Simulation summary

formula; space group; case; experiment; method; remark; result
Hg2ZnTe3; Imm2; -; -; Stillinger-Weber (force field); -; V/N 31.8 Å³ per atom
ordered Ta0.5Nb0.5N; Pmm2; under an applied pressure of 10 GPa; -; LDA; -; "maximum distance from N to its first-shell neighbors 2.202 Å; ΔV/V0 -2.560 %"
Y3TaO7; C2221; -; -; PBE; -; calculated energy gap 3.55 eV
rock-salt LiCl; Fm-3m; (001) biaxial strain, ε = -1%; unstrained LiCl (Fm-3m): optical gap = 8.6 eV (lowest absorption peak); HSE06@PBE; -; calculated Eg^dir 7.829 eV
Ca3Cu2FeO6; P4/mmm; +0.5% biaxial strain in the (001) plane; -; PBEsol; -; magnetization M 0.27 Bohr magnetons per atom
SnSi5Ge6; C2; (010) biaxial strain, ε = -2%; -; PBEsol; doubtful: the gap is so narrow that the bands may be inverted; electron band mass 0.25 m_0
InTe; -; two-dimensional structure, cell parameters taken from InSe; -; PBE0@PBE; -; E_vac − E_CBM 2.90 eV
Ga3ScO6; R3; -; -; revPBE; -; mh* (harmonic average over directions) 2.232 m_0
KS; P63/mmc; -; -; BLYP; -; V/N 32.6 Å³ per atom
w-BN; P63mc; +1.5% biaxial strain in the (0001) plane, other dimensions held; BN (hexagonal (h-BN), P63/mmc): smallest direct gap = 6.45 eV (film, doped, 300 K, photocurrent excitation spectroscopy); PBE; -; calculated Eg^dir 8.014 eV
Sr2ZrNbO6; P4/mmm; -; -; PET-OMat-S (machine-learned potential); -; V/N 14.1 Å³ per atom
Li2InCd; Fm-3m; at 2 GPa; -; LDA; doubtful; mean Fermi velocity ⟨vF⟩ 12.86 10⁵ m/s